Calculated properties

Task: estimate the r²SCAN result for B4 C2 Co3 Rh1 Y2 (No. 21).
Answer: volumetric mass density 6.594 g/cc, nearest-neighbor distance averaged over all atoms 1.869 Å, lattice constant a 5.042 Å, lattice parameter b 10.39 Å, cell parameter along the c axis 5.043 Å and mean interatomic distance between rhodium and its 4 nearest neighbouring atoms 2.148 Å

Task: estimate the v2-sregTM result for an aluminum-for-silicon substitution (site 1 of 3) in PtNi2Si3 (platinum nickel silicide) (No. 160) (1-in-12 replacement).
Answer: DOS near E_F (about ±0.4 eV) 0.401 states/eV per atom

Task: estimate the HSE06 result for a (100) slab of BaAl2Sn2 intermetallic (No. 129) (film thickness 7.6 Å).
Answer: electron work function 3.66 eV

Q: What does HSE06 give for In2AuCoSb2 (indium gold cobalt antimonide) (No. 166)?
A: The DOS near E_F (about ±0.2 eV) is 0.374 states/eV per atom.

Task: estimate the LDA result for a neutral Ga vacancy (next to 3 P and 1 Sb) in In4Ga2P3Sb3 (P1) (36-atom cell, from the pure elements) (remark: doubtful: it includes the strain energy of another functional's geometry).
Answer: E_f 2.15 eV

Q: What does PBEsol give for a (001) film of LaPdIn2 intermetallic (ca. 11 Å thick, outermost indium exchanged for tin)?
A: The DOS near E_F (about ±0.2 eV) is 0.658 states/eV per atom.

Q: What does r²SCAN give for a (110) slab of Cs1 P1 S1 Se2 (No. 71) (film thickness 22.7 Å)?
A: The specific surface energy is 0.08 J/m2.

Task: estimate the PBEsol result for neutral interstitial barium in BaCoSi (barium cobalt silicide) (No. 129) (24 atoms per supercell) (remark: doubtful).
Answer: total spin magnetic moment of the cell 0.000 Bohr magnetons

Q: What does v2-sregTM give for a gold-for-indium substitution in CuAl2-type AgIn2 (1-in-16 replacement)?
A: The DOS near E_F (about ±0.4 eV) is 0.382 states/eV per atom.

Task: estimate the HSE06 result for Lu3ScH4O4Se4 (Cm).
Answer: mean interatomic distance between lutetium and its 3 nearest neighbouring atoms 2.314 Å and mean interatomic distance between scandium and its 3 nearest neighbouring atoms 2.212 Å

Task: estimate the r²SCAN+SOC result for the (100) surface of ZrIn3 (I4/mmm) (10.6 Å film).
Answer: DOS near E_F (about ±0.2 eV) 0.676 states/eV per atom

Q: What does PBEsol give for a copper-for-silicon substitution in Ir2Si (iridium silicide) (No. 62) (dopant: Cu, 12.5%)?
A: The DOS near E_F (about ±0.4 eV) is 0.532 states/eV per atom.

Q: What does PBEsol give for TiCoNiZn intermetallic (No. 216) (remark: without LO-TO splitting)?
A: The top zone-centre optical mode is 268 cm-1.

Task: estimate the r²SCAN result for Ti substituting for Ir in D019 WIr3 (P63/mmc) (1 in 18).
Answer: lattice constant a 5.510 Å, cell parameter along the c axis 4.410 Å, ⟨d⟩ from the doped site to its 12 NNs 2.737 Å and volumetric strain based on volume per atom 0.406 %

Q: What does PBEsol give for a (11-20) slab of Ti3WAl2C2 (titanium tungsten aluminum carbide) (No. 156) (film thickness 7.5 Å)?
A: The electron work function is 3.51 eV.

Q: What does MS-PBEl give for a neutral interstitial carbon atom in Sr2MgIr4Ge3 (strontium magnesium iridium germanide) (No. 115) (30 atoms per supercell)?
A: The DOS near E_F (about ±0.4 eV) is 0.381 states/eV per atom.

Q: What does MS1 give for a calcium-for-silver substitution in β-AgAlO2 (1-in-8 replacement)?
A: The computed maximum gap around the Fermi energy is 1.078 eV and the computed ε(lowest unoccupied) − ε(highest occupied) is 0.000 eV.
Experiment gives undoped AgAlO2 (Pna21) a band gap of 2.83 eV.

Q: What does vdW-DF2 give for the (110) surface of V2RhPd2 (I4/mmm) (7.6 Å film) (remark: doubtful: it includes the strain energy of another functional's geometry)?
A: The specific surface energy is 1.65 J/m2.

Q: What does HSE06 give for a (100) slab of ordered Cd0.6Hg0.4S0.8Te0.2 (No. 44) (film thickness 8.5 Å)?
A: The ionization potential (IP) is 5.81 eV.

Q: What does HSE06 give for Mg1 Mn1 S1 Te1 (No. 26)?
A: The mean atomic volume is 27.4 Å³/atom.

Q: What does MACE-MPA-0 (machine-learned potential) give for C1 N2 Ti3 (No. 63) (remark: without LO-TO splitting)?
A: The top zone-centre optical mode is 630 cm-1.

Q: What does HSE06 give for ordered Sr1.25Ca0.75Si (No. 6)?
A: The computed maximum gap around the Fermi energy is 0.849 eV and the computed ε(lowest unoccupied) − ε(highest occupied) is 0.849 eV.

Q: What does SCAN0 give for a cobalt-for-zinc substitution in ilmenite ZnSnO3 (dopant: Co, 7.14%)?
A: The computed maximum gap around the Fermi energy is 4.020 eV, the computed ε(lowest unoccupied) − ε(highest occupied) is 4.020 eV, the total spin magnetic moment of the cell is 3 Bohr magnetons and the highest spin moment of any atom is 2.785 Bohr magnetons.
In experiments on undoped ZnSnO3 (R-3), the optical gap is 3.7 eV (at an unstated temperature, by optical absorption).

Q: What does PET-OMAD-S (machine-learned potential) give for Pd8Ag intermetallic (No. 139)?
A: The ΔH_f is 0.00 eV atom⁻¹.